When Nb₂MnPd (P4/mmm) is calculated with DFT (r2SCAN), the N(E_F) is 0.47 per eV per atom.
When C13H21NaO4 (P1) is calculated with r²SCAN+rVV10, the electron effective mass along a direction 11° from [100] is 1.8 m_0 and the conduction-band effective mass 12° off the ac-plane normal is 2.8 m_0.
When ZrVGa₂ (Pnma) is calculated with DFT (r2SCAN), the zz component of the Zr electric-field-gradient tensor in its principal axis system is 5.40 ×10²¹ V/m², the η_Q(Zr) is 0.61, the magnitude of the Zr quadrupole coupling constant is 23.0 MHz, the maximum zirconium nuclear quadrupole resonance (NQR) frequency is 6.49 MHz, the zz component of the V electric-field-gradient tensor in its principal axis system is -2.38 ×10²¹ V/m² and the η_Q(V) is 0.65.
We ran DFT (r2SCAN) on Ta₃RhAl₂C (Fd3̄m) and found that its orbital-resolved DOS at E_F for Ta 5d (eV⁻¹ per Ta atom) is 0.46, its orbital-resolved DOS at E_F for Rh 4d (eV⁻¹ per Rh atom) is 0.43, its orbital-resolved DOS at E_F for Al 3p (eV⁻¹ per Al atom) is 0.085 and its orbital-resolved DOS at E_F for C 2p (eV⁻¹ per C atom) is 0.086.
When Mg₈Zn₂In (Immm) is calculated with DFT (r2SCAN), the closest Mg–Zn contact distance is 2.80 Å, the NN Mg–Mg separation is 2.94 Å and the closest Mg–In contact distance is 3.04 Å.
We ran DFT (r2SCAN) on CaEu(CN2)Br2 (Cm) and found that its effective mass of electrons along the crystallographic b axis is 1.1 m_0, its electron effective mass at 6° from [101̄] is 1.9 m_0 and its electron effective mass at 9° from [101] is 2.3 m_0.
When Mg₁₆Al₁₃ (Cm) is calculated with DFT (r2SCAN), the worst-axis ρ_0λ is 21.5 ×10⁻¹⁶ Ω m².
We ran DFT (r2SCAN) on LaPd₆Ge₄ (P6̄m2) and found that its ΔH_f is -0.7 eV/atom.
We ran r²SCAN+SOC on TiV₂Al (P4/mmm) and found that its magnetocrystalline anisotropy constant is 0.17 MJ/m³ and its magnetocrystalline anisotropy (MCA) is 0.032 meV per magnetic atom.
When RhPtIn₂ (P4/mmm) is calculated with DFT (r2SCAN), the closest Pt–In contact distance is 2.83 Å and the closest Rh–In contact distance is 2.83 Å.
We ran DFT (r2SCAN) on CuFe₃Cr₈S₁₆ (P4̄m2) and found that its average Bader volume per Cu atom is 13.9 Å³, its average Bader volume per Fe atom is 12.8 Å³, its average Bader volume per Cr atom is 9.6 Å³ and its average Bader volume per S atom is 22.6 Å³.
We ran hybrid DFT (HSE06) on KGdCu₂F₈ (I422) and found that its calculated direct band gap is 5.62 eV.
We ran DFT (r2SCAN) on CaAg₂Ga (R3̄m) and found that its zz component of the Ga electric-field-gradient tensor in its principal axis system is 7.63 ×10²¹ V/m², its η_Q(Ga) is 0.00, its magnitude of the Ga quadrupole coupling constant is 31.5 MHz and its maximum gallium nuclear quadrupole resonance (NQR) frequency is 15.8 MHz.
We ran r²SCAN+rVV10 on CsTlSnSe3 (C2/m) and found that its ⟨q_Bader⟩(Cs) is 0.81 e, its ⟨q_Bader⟩(Tl) is 0.56 e, its ⟨q_Bader⟩(Sn) is 1.24 e and its ⟨q_Bader⟩(Se) is -0.87 e.
When La₃PdAl₃Ge₂ (P6̄2m) is calculated with DFT (r2SCAN), the interband ε_2 averaged over 800–2500 nm is 22.
We ran r²SCAN+rVV10 on AuGe₂Se₂ (C2/m) (remark: elastically unstable) and found that its elastic tensor component C11 is 31.6 GPa, its elastic tensor component C12 is 17.9 GPa, its elastic tensor component C13 is 20.0 GPa, its elastic tensor component C22 is 117 GPa, its elastic tensor component C23 is 21.1 GPa and its elastic tensor component C33 is 80.5 GPa.
When Y5Ru2Sb (I4/mcm) is calculated with DFT (r2SCAN), the cell volume per atom is 25 A^3/atom.
When Ba3Mg7Pt4 (C2/m) is calculated with DFT (r2SCAN), the colour parameter L* is 82, the a* (CIELAB colour) is -2, the b* is 10 and the metric chroma C*_ab is 10.
When NbFeAl2 (P4/mmm) is calculated with DFT (r2SCAN), the d ln M/d ln V is 2.97 and the modulus of hydrostatic compression is 146 GPa.
We ran hybrid DFT (HSE06) on C11H9F2N3O2 (P21) and found that its calculated VBM–CBM gap is 5.1 eV.
When NbNi₄Ru (F4̄3m) is calculated with DFT (r2SCAN) (remark: metallic, and in good metals electrons carry most of the heat), the K/μ is 1.96, the speed of longitudinal sound waves is 6.44 km s⁻¹, the shear wave velocity is 3.55 km s⁻¹, the mean sound velocity v_m is 3.95 km s⁻¹, the T_D is 514 K and the minimum phonon thermal conductivity is 1.4 W/(m K).
We ran hybrid DFT (HSE06) on CaCoSi₂O₆ pyroxene and found that its magnitude of the largest Co magnetic moment within atomic spheres is 2.64 Bohr magnetons. In the lab, it shows an ordered moment of 3.3 μB (for Co, give or take 0.15, by neutron diffraction, on a powder).
We ran DFT (r2SCAN) on BiCu6S6 (Cm) and found that its average Bader volume per Bi atom is 20.6 Å³, its average Bader volume per Cu atom is 13.3 Å³ and its average Bader volume per S atom is 23.3 Å³.
When Zr₇O₁₁N₂ (P1) is calculated with DFT (r2SCAN), the ⟨q_Bader⟩(Zr) is 2.63 e, the ⟨q_Bader⟩(O) is -1.36 e and the ⟨q_Bader⟩(N) is -1.73 e.
We ran r²SCAN+U on MnMoO₃(SeO₃)·H₂O (P1̄) and found that its elastic tensor component C11 is 103 GPa, its elastic tensor component C12 is 38.1 GPa, its elastic tensor component C13 is 44.4 GPa, its elastic tensor component C22 is 86.3 GPa, its elastic tensor component C23 is 37.7 GPa and its elastic tensor component C33 is 97.3 GPa.
We ran hybrid DFT (HSE06) on Bi₃IrS₆ (P2₁/m) and found that its calculated direct band gap is 1.63 eV, its calculated E_g (with SOC) is 1.12 eV and its calculated direct band gap with SOC is 1.20 eV.
When MgPdSi₂ (P2₁/m) is calculated with DFT (r2SCAN), the worst-axis ρ_0λ is 62.2 ×10⁻¹⁶ Ω m².
We ran r²SCAN+U on SrZnCoF6 (P-31c) and found that its zz component of the Sr electric-field-gradient tensor in its principal axis system is -2.74 ×10²¹ V/m², its η_Q(Sr) is 0.00, its magnitude of the Sr quadrupole coupling constant is 20.2 MHz, its maximum strontium nuclear quadrupole resonance (NQR) frequency is 3.37 MHz, its zz component of the Zn electric-field-gradient tensor in its principal axis system is 1.08 ×10²¹ V/m² and its η_Q(Zn) is 0.00.
When NbPd₄Ge (C2/c) is calculated with DFT (r2SCAN), the free-carrier plasma energy without interband screening is 2.91 eV, the lowest unscreened intraband plasma energy over electric-field directions is 2.33 eV, the solar absorptance at zero transmittance is 42 %, the visible light transmission (VLT) through a 10 nm film is 17 %, the spectral width of the indefinite-permittivity range is 0.00 eV and the interband ε_2 averaged over 800–2500 nm is 38.
We ran hybrid DFT (HSE06) on Ca3IrIn3Sn2 (P-62m) and found that its calculated VBM–CBM gap is 0.0 eV.
We ran DFT (r2SCAN) on MgRh₆SiP₃ (P6̄m2) and found that its R(450 nm) is 45 %, its R(550 nm) is 49 %, its R(633 nm) is 49 % and its R(650 nm) is 49 %.
We ran DFT (r2SCAN) on SrCaPdSi3 (Fmmm) and found that its ε_1 at 633 nm is 2.7 and its imaginary dielectric function ε_2(633 nm) is 12.